DFT-PBE predicts that hexagonal TiZrC2 [P-6m2] has a lattice parameter a of 3.329 angstrom, a length of lattice vector c of 4.796 angstrom, a density of 5.886 g cm⁻³ and a mean nearest-neighbour (NN) spacing of 2.087 angstrom. MEAM (force field) predicts that hexagonal FeCo [P-6m2] (+1% [0001] uniaxial strain) has a V/N of 11.5 Å3/atom. As measured, unstrained FeCo (Pm-3m) has a volume of 11.66 Å³/atom (diffraction). DFT-PBEsol predicts that Ga2AlP3 [Cm] (remark: doubtful) has an electron effective mass of 0.28 m_e. DFT-PBE gives trigonal Al2Sc3BN6 [P3m1] a V/N of 11.9 Å3/atom.